PET-OMAD-S (machine-learned potential) predicts that Al4CuRu [P4/mmm] has a K0 of 104 GPa.
GGA-PBEsol predicts that alpha-PbO2-type germania has a median optical excitation energy of 9.993 eV.
r2SCAN+rVV10 predicts that Bi2K2RbCs3 [P3m1] has a computed width of the largest electronic gap close to EF of 0.293 eV and a computed ε(lowest unoccupied) − ε(highest occupied) of 0.293 eV.
HSE12 predicts that a (010)-oriented surface of Cd3S2Se [Fdd2] (12.5 Å film) has an E_vac − E_CBM of 4.1 eV.
GGA-PBEsol gives a (110)-oriented surface of CoCrTi2 [P4/mmm] (8.4 Å film) a net spin moment of 0.4 μB/atom.
r2SCAN+D3(BJ)-ATM predicts that a sheet of In2S3 [Cmc21] (1 layer) has a cleavage energy Ecl of 0.3 J/m².
r2SCAN meta-GGA gives a (100)-oriented surface of Sn2SbSe4 [Fdd2] (6.9 Å film) a specific surface energy of 0.2 J/m².
GGA-PBEsol gives In2Si2O7 (indium disilicate) [C2/m] a computed width of the largest electronic gap close to EF of 2.847 eV and a computed ε(lowest unoccupied) − ε(highest occupied) of 2.847 eV.
GGA-PBEsol gives In2PdLa2 [C2/m] a density of states N(E) averaged over approximately EF ± 0.2 eV of 0.799 states/eV per atom.
rMS-RPBEl gives SnAu2Ba [R-3m] a density of states N(E) averaged over approximately EF ± 0.2 eV of 0.430 states/eV per atom and a mean Fermi velocity ⟨vF⟩ of 7.062 10⁵ m/s.
DFT-LDA gives a neutral indium monovacancy (site 4 of 5) in In5PAsSb3 [Imm2] (30-atom cell, from the pure elements) (remark: doubtful: it includes the strain energy of another functional's geometry) an energy of formation of 3.1 eV.
GAM gives chalcopyrite CdSnP2 [I-42d] a computed width of the largest electronic gap close to EF of 0.748 eV and a computed ε(lowest unoccupied) − ε(highest occupied) of 0.748 eV. In experiments on CdSnP2 (I-42d), the band gap is 1.17 eV.
r2SCAN+rVV10 predicts that an arsenic dopant on a germanium site in orthorhombic copper germanate (1 in 8) (remark: not the ground state) has a total spin magnetic moment of the cell of 7 μB and a largest atomic spin magnetic moment of 0.679 μB.
HSE06 hybrid DFT gives a (010)-oriented surface of InZr4Sc [Cmmm] (14.1 Å film) a density of states N(E) averaged over approximately EF ± 0.2 eV of 1.272 states/eV per atom.
r2SCAN meta-GGA predicts that Sn2SiGe4C [Pm] has a V/N of 22 Å³ per atom.
HSE06 hybrid DFT predicts that GaVHf [Imma] has a density of states N(E) averaged over approximately EF ± 0.4 eV of 0.683 states/eV per atom.
AM05 predicts that Co3PdZr2Si4 [C222] has a density of states N(E) averaged over approximately EF ± 0.4 eV of 0.621 states/eV per atom.
N12 predicts that a (11-20)-oriented surface of AlCdSbS [R3m] (6.4 Å film) (remark: doubtful: it includes the strain energy of another functional's geometry) has a specific surface energy of 0.4 J/m².
MACE-MPA-0 (machine-learned potential) gives Ga2ZnSr2 [C2/m] a K0 of 32 GPa.
SCAN gives Al2W3Nb3 [R32] a density of states N(E) averaged over approximately EF ± 0.4 eV of 0.928 states/eV per atom.
rMS-RPBEl gives Re substituting for W in LuWO4 [P2/c] (1 in 4) a density of states N(E) averaged over approximately EF ± 0.4 eV of 0.214 states/eV per atom, a spin polarization near the Fermi level of -52.86 %, a total spin magnetic moment of the cell of 1 μB and a largest atomic spin magnetic moment of 2.203 μB.
GGA-PBEsol predicts that Mo2C (dimolybdenum carbide) [Pnnm] has a V/N of 12 Å³ per atom.
HSE06 hybrid DFT predicts that a (101)-oriented surface of ZnPtTi4 [P4/mmm] (8.9 Å film) has a density of states N(E) averaged over approximately EF ± 0.2 eV of 0.696 states/eV per atom.
r2SCAN meta-GGA gives the (110) surface of Ba5Mg [P4/mmm] (6.1 Å film) a computed band gap Eg of 0.0 eV.
HSEsol gives the (110) surface of Y5PtZn4 [P4/mmm] (10.0 Å film) (remark: doubtful: it includes the strain energy of another functional's geometry) a specific surface energy of 1.2 J/m².
GGA-PBEsol predicts that a tin dopant on an aluminum site (5-fold site) in Al3Zn4AuLa2 [P-4m2] (1 in 12) has a density of states N(E) averaged over approximately EF ± 0.4 eV of 0.465 states/eV per atom.
BEEF-vdW predicts that a gallium dopant on a platinum site in Al2Cu2PtRhTi2 [P-4m2] (1 in 4) has a density of states N(E) averaged over approximately EF ± 0.4 eV of 0.520 states/eV per atom.
r2SCAN+SOC gives a neutral Ti vacancy in Ti2Ir2Sn [P4/mbm] (30-atom cell) a density of states N(E) averaged over approximately EF ± 0.4 eV of 0.526 states/eV per atom.
GGA-PBEsol predicts that neutral antisite strontium on the sodium sublattice (site 1 of 2) in SnSrNa2Cl6 [R3] (30-atom cell) has a total spin magnetic moment of the cell of 1 μB and a largest atomic spin magnetic moment of 0.361 μB.
GGA-PBEsol predicts that a thin (110)-oriented layer of ZnAgTi4 (about 8 Å thick, with Au for the outermost Ag) has a nearest-neighbor distance averaged over all atoms of 2.722 Å, a thickness t measured between outermost atomic centres of 6.210 Å and a substituent–host NN distance in the slab of 2.740 Å.
GGA-PBEsol predicts that Co8Nb2TaTi [P3m1] has a density of states N(E) averaged over approximately EF ± 0.4 eV of 1.421 states/eV per atom, a spin polarization near the Fermi level of -7.23 % and a largest atomic spin magnetic moment of 0.630 μB.
HSE06 hybrid DFT predicts that SnCdTe2 [P4/mmm] has a computed band gap Eg of 0.0 eV.